* rock-salt ZrC: PBEsol N(E) within ~0.4 eV of EF 0.164 states/eV per atom, VRH shear modulus G 170.1 GPa, isotropic Young's modulus in the Voigt–Reuss–Hill (VRH) scheme 411.9 GPa, C11 498.8 GPa, C12 106.4 GPa, C44 154.7 GPa [observed: shear modulus = 172 GPa (single crystal, 298 K), Young's modulus = 382 GPa (cubic, 293 K), C11 = 470 GPa (roughly, at room temperature, from phonon dispersion curves), C12 = 98.7 GPa (rock salt, single crystal), C44 = 160 GPa (rock salt (B1))]